First-principles data

Compound; Space group; Case; measured; Theory; Remark; Result
ordered NbAs0.5P0.5; R3m; -; -; MACE-MPA-0 (machine-learned potential); -; volume 16.4 Å³ per atom
Lu3Ag2Al; P-3m1; -; -; PBEsol; -; "elastic constant C33 145.6 GPa; elastic constant C44 30.56 GPa; Drude plasma energy (mean over directions) 3.585 eV; Drude plasma energy (in the basal plane) 3.824 eV; Drude plasma energy (along c) 3.052 eV; resistivity times mean free path, ρλ (mean over directions) 16.03 10⁻¹⁶ Ω m²"
rhombohedral selenium; R-3; P = 8 GPa; "Se (rhombohedral Se6 (cyclohexaselenium), R-3) at ambient pressure: density 4.71 g/cm³ (293 K, X-ray density, X-ray diffraction); Se (rhombohedral, R-3) at ambient pressure: a = 11.4 Å (X-ray diffraction)"; HSE06+D3; -; "lattice constant a 10.65 Å; lattice constant c 3.883 Å; density 6.182 g/cm³; mean distance to the nearest neighbour 2.350 Å; shortest distance from Se to its first shell of neighbours 2.350 Å; longest distance from Se to its first shell of neighbours 2.350 Å"
ordered Mg0.4Cd0.6S; R3m; +1.5% (0001) biaxial strain, out-of-plane dimension fixed; -; SCAN; -; calculated smallest direct gap 2.023 eV
Nb2TiAlC2; P6_3mc; -; -; PBEsol; -; formation energy -0.72 eV per atom
HfTa2Ru3; P4/mmm; -; -; MS2; doubtful: it includes the strain energy of another functional's geometry; formation energy -0.46 eV per atom
Ga2Al2N3As; Cm; -; -; PET-OMat-S (machine-learned potential); -; lowest optical phonon at the zone centre (negative if imaginary) 111.7 cm⁻¹
CsBi2F7; Cmmm; -; -; SOGGA; -; volume 19.4 Å³ per atom
Si5C; P-6m2; -3% uniaxial strain along [1-100]; -; PET-OMAD-S (machine-learned potential); -; "energy relative to the unstrained cell 6.538 meV/atom; uniaxial stress, positive in tension -4.276 GPa"
MgZn3Te2SSe; Amm2; -; -; r²SCAN+rVV10; -; electron effective mass 0.15 electron masses
sulfur dioxide (SO2); Aea2; -; highest zone-centre phonon 1322 cm⁻¹ (infrared absorption); LDA; without LO-TO splitting; highest zone-center phonon 1229 cm⁻¹
LiAl2TaO6; Pnnm; -; -; LDA; doubtful: it includes the strain energy of another functional's geometry; formation energy -3.15 eV per atom
magnesium oxide (MgO); Fm-3m; -; band gap 7.8 eV; HSE06; -; calculated band gap 6.56 eV
CaRu2S2O4; C2; -; -; MACE-MPA-0 (machine-learned potential); doubtful: it relaxed to a cell whose proportions differ from the given one's by over 8%; volume 15.1 Å³ per atom
SnGe2C; R3m; -; -; LDA; -; density of states within about 0.2 eV of the Fermi level 0.068 states/eV per atom
GaAlAsN; P3m1; -; -; PET-OMAD-S (machine-learned potential); -; "elastic constant C44 31.64 GPa; Poisson's ratio (Hill average) 0.379; Vickers hardness (empirical estimate) 3.714 GPa; longitudinal speed of sound in a polycrystal 5.194 km/s; transverse speed of sound in a polycrystal 2.296 km/s; elastic Debye temperature 302.9 K"